## Hf4Pt3NiGe4 in R3m
MACE-MPA-0 (machine-learned potential) results
elastic constant C44: 51.52 GPa
Poisson's ratio (Hill average): 0.344
longitudinal speed of sound in a polycrystal: 4.450 km/s
transverse speed of sound in a polycrystal: 2.168 km/s
elastic Debye temperature: 272.2 K

## HfSF2 in P4/mmm
PET-OMAD-S (machine-learned potential) results
elastic constant C44: 24.18 GPa
Poisson's ratio (Hill average): 0.299
longitudinal speed of sound in a polycrystal: 5.656 km/s
transverse speed of sound in a polycrystal: 3.028 km/s
elastic Debye temperature: 368.5 K

## Co1 Cu1 Ti2 in P4/mmm, #123
PET-OMat-S (machine-learned potential) results
elastic constant C44: 38.02 GPa
Poisson's ratio (Hill average): 0.409
longitudinal speed of sound in a polycrystal: 5.212 km/s
transverse speed of sound in a polycrystal: 2.048 km/s
elastic Debye temperature: 288.0 K

## Cd1 Hg2 Se1 Te2 in P3m1, #156
Stillinger-Weber (force field) results
elastic constant C44: 15.69 GPa
Poisson's ratio (Hill average): 0.329
longitudinal speed of sound in a polycrystal: 3.048 km/s
transverse speed of sound in a polycrystal: 1.539 km/s
elastic Debye temperature: 162.1 K

## Mn1 Ni4 in I4/mmm, #139
MEAM (force field) results
elastic constant C44: 100.7 GPa
Poisson's ratio (Hill average): 0.307
longitudinal speed of sound in a polycrystal: 5.703 km/s
transverse speed of sound in a polycrystal: 3.012 km/s
elastic Debye temperature: 447.8 K

## Pb1 Si1 Sn2 in R3m, #160
PET-OMAD-S (machine-learned potential) results
elastic constant C44: 16.69 GPa
Poisson's ratio (Hill average): 0.306
longitudinal speed of sound in a polycrystal: 3.306 km/s
transverse speed of sound in a polycrystal: 1.748 km/s
elastic Debye temperature: 182.9 K

## alpha-Cr
DFT (PBEsol) results
elastic constant C44: 103.9 GPa
Poisson's ratio (Hill average): 0.298
longitudinal speed of sound in a polycrystal: 7.718 km/s
transverse speed of sound in a polycrystal: 4.142 km/s
elastic Debye temperature: 616.9 K
expt.: C44 99 GPa (bcc, 298 K), Poisson's ratio 0.21 (bcc), longitudinal speed of sound 6850 m/s (A2 (bcc), 323 K), transverse speed of sound 4 km/s (at 293 K), Debye temperature 630 K (compiled low-temperature limit)

## HfNbN2 in P-6m2
PET-OMat-S (machine-learned potential) results
elastic constant C44: 156.7 GPa
Poisson's ratio (Hill average): 0.232
longitudinal speed of sound in a polycrystal: 6.910 km/s
transverse speed of sound in a polycrystal: 4.081 km/s
elastic Debye temperature: 596.8 K

## ZrNiSi2 in P4/mmm
MACE-MPA-0 (machine-learned potential) results
elastic constant C44: 75.44 GPa
Poisson's ratio (Hill average): 0.336
longitudinal speed of sound in a polycrystal: 6.364 km/s
transverse speed of sound in a polycrystal: 3.166 km/s
elastic Debye temperature: 435.9 K

## GaAlBi2 in P3m1
MACE-MPA-0 (machine-learned potential) results
elastic constant C44: 15.69 GPa
Poisson's ratio (Hill average): 0.331
longitudinal speed of sound in a polycrystal: 3.221 km/s
transverse speed of sound in a polycrystal: 1.619 km/s
elastic Debye temperature: 168.5 K

## C3 Nb1 Ta1 V1 in P3m1, #156
SevenNet-l3i5 (machine-learned potential) results
elastic constant C44: 194.1 GPa

## ordered CdSe0.5Te0.5 in R3m, #160, on the lattice of Hg2SeTe
DFT (PBEsol) results
elastic constant C44: 12.80 GPa
Poisson's ratio (Hill average): 0.341
longitudinal speed of sound in a polycrystal: 3.308 km/s
transverse speed of sound in a polycrystal: 1.625 km/s
elastic Debye temperature: 171.6 K

## ordered InP0.5As0.5 in R3m, #160
PET-OMat-S+D3(BJ) (machine-learned potential) results
elastic constant C44: 24.20 GPa
Poisson's ratio (Hill average): 0.295
Vickers hardness (empirical estimate): 4.211 GPa
longitudinal speed of sound in a polycrystal: 4.312 km/s
transverse speed of sound in a polycrystal: 2.327 km/s
elastic Debye temperature: 257.6 K

## Al10 Co1 Mo1 in R-3, #148
PET-OMat-S (machine-learned potential) results
elastic constant C44: 59.57 GPa

## alpha-GeTe in R3m, #160
PET-OMat-S (machine-learned potential) results
elastic constant C44: 23.71 GPa

## osbornite (TiN)
DFT-LDA results
elastic constant C44: 177.7 GPa
Poisson's ratio (Hill average): 0.232
longitudinal speed of sound in a polycrystal: 10.42 km/s
transverse speed of sound in a polycrystal: 6.160 km/s
elastic Debye temperature: 971.6 K
expt.: C44 170 GPa (cubic), Poisson's ratio 0.25, longitudinal speed of sound 9.4 km/s (Brillouin scattering), transverse speed of sound 5.72 km/s (Brillouin scattering), Debye temperature 636 K (B1, calorimetric, computed per mole of metal atoms, not per mole of all atoms, low-temperature specific heat)

## Ge1 Mg3 Sb6 Si2 in P31m, #157
MACE-MPA-0 (machine-learned potential) results
elastic constant C44: 7.15 GPa
Poisson's ratio (Hill average): 0.418
longitudinal speed of sound in a polycrystal: 3.353 km/s
transverse speed of sound in a polycrystal: 1.257 km/s
elastic Debye temperature: 133.4 K

## WTiC in R3m
PET-MAD-S 1.6 (machine-learned potential) results
elastic constant C44: 26.91 GPa
Poisson's ratio (Hill average): 0.359

## CuIn2PS2 in I-4m2
DFT (PBEsol) results
remark: doubtful
elastic constant C44: 35.75 GPa
Poisson's ratio (Hill average): 0.332
longitudinal speed of sound in a polycrystal: 4.728 km/s
transverse speed of sound in a polycrystal: 2.373 km/s
elastic Debye temperature: 281.5 K

## ordered AlSe0.5S0.5 in P3m1, #156
MACE-MPA-0+D3(BJ) (machine-learned potential) results
elastic constant C44: 3.06 GPa

## La5 O9 Sc1 in R3, #146
MACE-MPA-0 (machine-learned potential) results
elastic constant C44: 48.86 GPa
Poisson's ratio (Hill average): 0.342
longitudinal speed of sound in a polycrystal: 4.505 km/s
transverse speed of sound in a polycrystal: 2.207 km/s
elastic Debye temperature: 291.8 K

## rhombohedral GeSe in R3m
DFT (PBEsol) results
elastic constant C44: 45.79 GPa
Poisson's ratio (Hill average): 0.214
longitudinal speed of sound in a polycrystal: 4.131 km/s
transverse speed of sound in a polycrystal: 2.492 km/s
elastic Debye temperature: 294.0 K

## ordered Sn0.0625Ge0.0625Si0.875 in P-42m, #111
PET-OMAD-S (machine-learned potential) results
elastic constant C44: 55.90 GPa
Poisson's ratio (Hill average): 0.267
Vickers hardness (empirical estimate): 6.851 GPa
longitudinal speed of sound in a polycrystal: 7.012 km/s
transverse speed of sound in a polycrystal: 3.956 km/s
elastic Debye temperature: 475.4 K

## face-centered tetragonal In
DFT (PBE) results
elastic constant C44: 9.13 GPa
expt.: C44 6.5 GPa (single crystal)

## C2 Hf2 N1 Zr1 in P3m1, #156
PET-OMat-S (machine-learned potential) results
elastic constant C44: 172.5 GPa

## ordered AlSe0.75S0.25 in P3m1, #156
PET-OMAD-S+D3(BJ) (machine-learned potential) results
elastic constant C44: 14.51 GPa

## ordered LiGa0.5Al0.5Ge in R3m, #160
DFT (PBE) results
elastic constant C44: 41.30 GPa
Poisson's ratio (Hill average): 0.173
longitudinal speed of sound in a polycrystal: 5.416 km/s
transverse speed of sound in a polycrystal: 3.404 km/s
elastic Debye temperature: 422.8 K

## Hf1 Ni1 Si1 in F-43m, #216
DFT (PBEsol) results
elastic constant C44: 93.62 GPa
Poisson's ratio (Hill average): 0.264
longitudinal speed of sound in a polycrystal: 5.602 km/s
transverse speed of sound in a polycrystal: 3.172 km/s
elastic Debye temperature: 419.3 K

## Al2Pt in Fm-3m, on the lattice of Al2Cu
r2SCAN meta-GGA results
elastic constant C44: 50.29 GPa
Poisson's ratio (Hill average): 0.396
longitudinal speed of sound in a polycrystal: 5.511 km/s
transverse speed of sound in a polycrystal: 2.290 km/s
elastic Debye temperature: 308.0 K

## As1 Nb1 in I41md, #109
LAK results
elastic constant C44: 66.10 GPa
Poisson's ratio (Hill average): 0.281
longitudinal speed of sound in a polycrystal: 5.874 km/s
transverse speed of sound in a polycrystal: 3.240 km/s
elastic Debye temperature: 407.9 K
expt.: Debye temperature 450 K (Weyl semimetal phase, single crystal, calorimetric, thermal relaxation calorimetry)

## ordered AlP0.5As0.5 in P-4m2, #115
PET-OMAD-S (machine-learned potential) results
elastic constant C44: 50.19 GPa
Poisson's ratio (Hill average): 0.284
Vickers hardness (empirical estimate): 5.811 GPa
longitudinal speed of sound in a polycrystal: 6.444 km/s
transverse speed of sound in a polycrystal: 3.541 km/s
elastic Debye temperature: 421.8 K

## Fe2 O6 Pb1 Zr1 in R3, #146
PET-OMat-S (machine-learned potential) results
elastic constant C44: 43.36 GPa
Poisson's ratio (Hill average): 0.321
longitudinal speed of sound in a polycrystal: 5.480 km/s
transverse speed of sound in a polycrystal: 2.812 km/s
elastic Debye temperature: 404.1 K